cubic AlCNi3 in Pm-3m, constrained to the MgCNi3 lattice | DFT (PBE) | net magnetic moment μ: 0.0 Bohr magnetons per atom
Pb2CaFeO4 in Pmmm | DFT (PBEsol) | net magnetic moment μ: 0.4 Bohr magnetons per atom
cubic Co in Fm-3m | AM05 | net magnetic moment μ: 1.7 Bohr magnetons per atom [experimental value: saturation moment per atom 1.7 μB (close-packed cubic)]
ZnNi2O4 in Fd-3m | DFT (PBEsol) | net magnetic moment μ: 0.3 Bohr magnetons per atom
tetragonal FeLa2O6Sc in P4/mmm, at 10 GPa | AM05 | net magnetic moment μ: 0.2 Bohr magnetons per atom
tetragonal CoNiRu in I4mm, constrained to the FeCoNi lattice | DFT (PBEsol) (remark: doubtful) | net magnetic moment μ: 0.3 Bohr magnetons per atom
rhombohedral CoRh in R-3m, (11-20) plane strained biaxially by +3.6%, remaining dimensions unchanged | LAK | net magnetic moment μ: 1.6 Bohr magnetons per atom
orthorhombic AlCl2CrO2 in Pmm2, ε_[010] = +3%, uniaxial | DFT (PBE) | net magnetic moment μ: 0.5 Bohr magnetons per atom
monoclinic Co2CrCuO4 in C2/m, (001) plane strained biaxially by +1% | DFT (PBEsol) | net magnetic moment μ: 0.5 Bohr magnetons per atom
L10 NiFe in P4/mmm, started as Cmmm | r2SCAN meta-GGA | net magnetic moment μ: 1.8 Bohr magnetons per atom [experimental value: NiFe (alloy, Fm-3m): saturation moment per atom 1.64 μB (magnetic induction)]
orthorhombic Co5Fe6Ni in Cmmm, (100) plane strained biaxially by +1% | DFT (PBE) | net magnetic moment μ: 2.2 Bohr magnetons per atom
hexagonal AgMnO2 in P63/mmc | DFT (PBE) (remark: not the ground state) | net magnetic moment μ: 1.0 Bohr magnetons per atom